DFT results

We ran r2SCAN meta-GGA on H2 Mg1 in #47 and found that its cell volume per atom is 12.9 Å³/atom. Experimentally, H2 Mg1 (P42/mnm) has a volume of 10.27 Å³/atom (diffraction). When Ga1 Se1 in #58 is calculated with GGA-PBE, the net spin moment is 0.00 μ_B/atom. When SbCH3Cl2 in #11 is calculated with r2SCAN+rVV10, the formation energy is -0.49 eV atom⁻¹. We ran GGA-PBE on B6 Nb2 Zr1 in #191 and found that its net spin moment is 0.00 μ_B/atom. We ran r2SCANh on KRuO3 in P63/mmc and found that its highest magnetic moment on any atom is 1.40 μ_B and its saturation magnetization is 0.00 T. When Ca3 Mg3 Sb4 in #160 is calculated with HSE06 hybrid DFT, the calculated smallest direct band-gap energy Eg,dir is 1.88 eV. When Co2 Ge2 Lu1 in #139 is calculated with r2SCAN meta-GGA, the mass per unit volume is 9.69 g cm⁻³, the formation energy with respect to competing phases is -51 meV/atom, the energy of cohesion is 4.80 eV atom⁻¹ and the density of states at the Fermi level is 0.42 per eV per atom. When O5 Sb2 Si1 in #36 is calculated with r2SCAN+D4, the formation energy is -2.00 eV atom⁻¹. When Fe2O3 in Ia-3 is calculated with r2SCAN+U, the formation energy is -1.66 eV atom⁻¹. Measurements on Fe2O3 (hematite, R-3c) find a formation enthalpy of -824.4 kJ/mol (298 K). We ran r2SCAN+rVV10 on beta-TaON and found that its net spin moment is 0.00 μ_B/atom. We ran HSE06 hybrid DFT on Co1 Ni3 O4 in #221 and found that its calculated band gap is 3.97 eV. We ran r2SCAN+rVV10 on Be1 Mn1 N3 P1 in #9 and found that its formation energy is -0.94 eV atom⁻¹. When Gd1 Ge1 Li1 Pd1 in #216 is calculated with GGA-PBE, the mass per unit volume is 8.00 g cm⁻³, the formation energy with respect to competing phases is 58 meV/atom and the energy of cohesion is 3.88 eV atom⁻¹. We ran r2SCAN meta-GGA on Be2 F5 Tl1 in #213 and found that its mass per unit volume is 4.60 g cm⁻³, its formation energy with respect to competing phases is 28 meV/atom and its energy of cohesion is 4.86 eV atom⁻¹. We ran PBE+U on Mn2VO5 in C2/c (remark: the magnetic order is undecided) and found that its net spin moment is 0.00 μ_B/atom. When Ba1 Hg1 O2 in #166 is calculated with DD-r2SCANH with spin-orbit coupling, the calculated band gap is 5.17 eV. When pyrite-type RuSe2 is calculated with HSE06 hybrid DFT, the calculated smallest direct band-gap energy Eg,dir is 1.40 eV. When Cl7 Co2 Cs3 O4 in #38 is calculated with r2SCAN+U+rVV10, the formation energy is -1.29 eV atom⁻¹. We ran GGA-PBEsol on Ca2Cu3O6 in C2/m and found that its cell volume per atom is 12.6 Å³/atom. We ran r2SCAN+U on Br5 F2 Fe3 in #10 and found that its highest magnetic moment on any atom is 3.98 μ_B, its saturation magnetization is 0.00 T and its energy of the lowest non-ferromagnetic order relative to the ferromagnetic state is -4 meV per magnetic atom. We ran r2SCAN meta-GGA on Cu3VO4 in I-42m and found that its mass per unit volume is 5.53 g cm⁻³, its formation energy with respect to competing phases is 50 meV/atom and its energy of cohesion is 4.81 eV atom⁻¹. When Al1 Pt1 in #225 is calculated with r2SCAN meta-GGA, the cell volume per atom is 16.5 Å³/atom. When EuSiF6 in R-3m is calculated with r2SCAN meta-GGA (remark: the magnetic order is undecided), the highest magnetic moment on any atom is 6.87 μ_B, the saturation magnetization is 0.87 T and the energy of the lowest non-ferromagnetic order relative to the ferromagnetic state is 0.0 meV per magnetic atom. When Bi1 Cs1 O8 W2 in #147 is calculated with r2SCAN meta-GGA, the cell volume per atom is 22.0 Å³/atom.